DFT results

- Au2Pt3 (space group P-3m1, No. 164): AM05 density of states within about 0.2 eV of the Fermi level 0.980 states/eV per atom
- CuI2K (space group I-42d, No. 122): rev-vdW-DF2 (remark: doubtful: it relaxed to a cell whose proportions differ from the given one's by over 8%) volume 35.1 Å³ per atom
- Al2In4PSb5 (space group P3m1, No. 156): DFT-r2SCAN (remark: without LO-TO splitting) highest zone-center phonon 408 cm⁻¹
- TeTi3 (space group Cmcm, No. 63): DFT-HSE06 volume 18.2 Å³ per atom
- ScSe (space group P-6m2, No. 187): PET-OMAD-S (machine-learned potential) shear modulus (Hill average) 57.56 GPa, Young's modulus (Hill average) 140.6 GPa, elastic constant C11 141.6 GPa, elastic constant C12 35.16 GPa, elastic constant C13 55.98 GPa, elastic constant C33 193.7 GPa
- AgSe2Tm (space group P-42_1m, No. 113): DFT-r2SCAN formation energy -1.34 eV per atom
- Mg2P2Sr (space group P-3m1, No. 164): DFT (LDA) computed band gap 1.25 eV
- FePd5 (space group P-62m, No. 189): DFT (LDA) magnetic moment 0.80 μB per atom
- CdCu2S2Se2Sn (space group Fmm2, No. 42): WC (remark: doubtful: it includes the strain energy of another functional's geometry) formation energy -0.35 eV per atom
- AlAsGeSe (space group P3m1): optB88-vdW (remark: without LO-TO splitting) highest zone-center phonon 398 cm⁻¹
- Mo2Zn (space group P-3m1, No. 164): vdW-DF2 volume 16.5 Å³ per atom
- BeHgZn2S4 (space group I-42m): WC volume 19.1 Å³ per atom
- As3Mg2Na4SbZn2 (space group Fmm2, No. 42): DFT-HSE06 computed band gap 1.00 eV
- CdP4Sn2Sr (space group I-4, No. 82): DFT-PBEsol elastic constant C33 41.76 GPa, elastic constant C44 18.62 GPa, Poisson's ratio (Hill average) 0.404, longitudinal speed of sound in a polycrystal 3.743 km/s, transverse speed of sound in a polycrystal 1.501 km/s, elastic Debye temperature 167.5 K
- FeO6OsSr (space group P312, No. 149): PBEsol+U largest spin moment on one atom 3.560 μB
- Au2BaPd3 (space group P6/mmm, No. 191): PET-OMat-S (machine-learned potential) volume 21.1 Å³ per atom
- AuSbSr2 (space group P4/mmm, No. 123): RPA@r2SCAN energy relative to the Fm-3m structure 109.0 meV/atom
- NbPdS4Se2Ta (space group Cm, No. 8): r2SCAN+D3(BJ) density of states within about 0.4 eV of the Fermi level 0.152 states/eV per atom, highest zone-centre vibration of the computed cell 381.7 cm⁻¹, energy of mixing from PdTa2S4Se2 and PdNb2S4Se2 in the C2/m structure -0.124 meV/atom
- PtTe (space group R3m, No. 160): rSCAN density of states within about 0.2 eV of the Fermi level 0.434 states/eV per atom
- Ag2O6PTa (space group P-1, No. 2): DFT-PBEsol bulk modulus 71 GPa
- AgIn3La2 (space group P3m1, No. 156), at 3 gigapascals: AM05 density of states within about 0.2 eV of the Fermi level 0.439 states/eV per atom
- Cl5Fr2OW (space group I4mm, No. 107), +3% biaxial strain parallel to (001): optB86b-vdW (remark: doubtful: the average over energy may be far from the value at the Fermi level itself, and can even change the other way) density of states within about 0.2 eV of the Fermi level 0.548 states/eV per atom
- F6MgSn (space group R-3, No. 148): DFT-PBEsol static dielectric constant 5.0
- CoMoTa2 (space group P4/mmm, No. 123): RPA@r2SCAN formation energy -0.12 eV per atom
- Ge3S2Se4Sn3 (space group P-3m1, No. 164): DFT-PBEsol formation energy -0.33 eV per atom
- Ta4Ti2C3 (space group P3m1): PET-OMAD-S (machine-learned potential) elastic constant C44 76.72 GPa, Poisson's ratio (Hill average) 0.280, longitudinal speed of sound in a polycrystal 5.285 km/s, transverse speed of sound in a polycrystal 2.921 km/s, elastic Debye temperature 408.8 K
- S2V (space group R3m, No. 160), -1.2% strain applied along the [1-100] axis: rVV10 (remark: without LO-TO splitting) highest zone-center phonon 396 cm⁻¹; vs lab value: unstrained S2V (P-3m1): highest zone-centre phonon = 390 cm⁻¹ (powder, 5 K, far-infrared absorption in a CsI pellet)
- Mg3Pd3In (space group R-3m): DFT (LDA) density of states within about 0.2 eV of the Fermi level 0.359 states/eV per atom
- AsIn2O8W (space group Cmmm, No. 65): PET-MAD-S 1.6 (machine-learned potential) lowest optical phonon at the zone centre (negative if imaginary) -215.3 cm⁻¹
- Nb5Pd2Zr3 (space group Amm2, No. 38): DFT-r2SCAN (remark: doubtful: the cell and its end members may not have kept one structure) energy of mixing from Nb4Pd and Zr4Pd in the Fmmm structure 83.25 meV/atom
- Ga7N2P2Sb3 (space group R3m, No. 160): DFT-r2SCAN (remark: without LO-TO splitting) highest zone-center phonon 620 cm⁻¹
- MoN (space group P6_3/mmc, No. 194), +2.4% biaxial strain parallel to (11-20): DFT-HSE06 (remark: without LO-TO splitting) highest zone-center phonon 601 cm⁻¹